Computed values

compound; symmetry; system; measured; theory; remark; result
SrPdP (11-20) surface; P63/mmc; film 10.2 angstroms in thickness; -; HSE03; -; calculated electronic band gap 0.00 eV
Ti4AlN3 MAX phase; -; substitutional Cu on the Ti site (6-fold site), 12.5% Cu doping; -; r²SCAN; -; "doped-site bond distance d_avg, averaged over the 6 nearest neighbours 2.335 angstrom; lattice volume change on a per-atom basis 2.748 %"
MgHfPt2As2; I-42d; -; -; PET-OMAD-S (machine-learned potential); -; bulk modulus B0 118 GPa
D03 Ta3W; Fm-3m; -; -; r²SCAN; -; atomic volume 17.4 A^3/atom
TiNb3S8; P-3m1; -; -; LDA; -; atomic volume 17.8 A^3/atom
Zr3IrNi2Zn3; P-62m; (10-10) surface, 12.2 Å film; -; r²SCAN; -; WF 3.85 eV
Fe5Co4; I4/mmm; -; -; GGA-PBEsol; -; "aggregate shear-wave velocity VS 3.502 km s⁻¹; Debye temperature ΘD from the average sound velocity 523.5 K"
Co2AlGe2; -; (0001) film, about 9 Å thick (on the ordered crystal's own axes); -; GGA-PBEsol; -; calculated electronic band gap 0.00 eV
Ti2Cu3Al (010) surface; Cmmm; film 6.3 angstroms in thickness; -; r²SCAN; -; net magnetization 0.30 μB per atom
beta-PtO2 (110) surface; -; film 6.4 angstroms in thickness; PtO2 (P-3m1): band gap 1.8 eV (nanostructure, quoted from Jin et al.); GGA-PBEsol; -; calculated electronic band gap 0.00 eV
Y3CoAl3Sn2; P-62m; -; -; MACE-MPA-0 (machine-learned potential); -; bulk modulus B0 79 GPa
YWN3 (010) surface; Pmc21; film 11.8 angstroms in thickness; -; r²SCAN; -; calculated minimum direct energy gap 1.997 eV
ordered Hf0.5Zr0.25Ti0.25Se2; C2/m; isolated sheet, 1-layer; -; PET-OMAD-S+D3(BJ) (machine-learned potential); -; energy of cleavage 0.77 J m⁻²
In3Al3As2Sb4; Cm; substitutional Te on the Sb site (site 4 of 4), 6.25% Te doping; -; HSE; -; "calculated maximum bandgap in the neighbourhood of the Fermi energy 0.496 eV; calculated HOMO-LUMO energy gap ΔEHL 0.000 eV"
MnAlGe; Pnma; -; -; r²SCAN; -; "lattice constant a 6.182 angstrom; unit-cell edge length b 3.109 angstrom; lattice parameter c 7.998 angstrom"
fergusonite YNbO4; -; substitutional Re on the Y site, on 1 of 8 sublattice sites; -; r²SCAN; doubtful: two programs disagree under PBEsol; largest local magnetic moment (spin contribution) 1.254 Bohr magnetons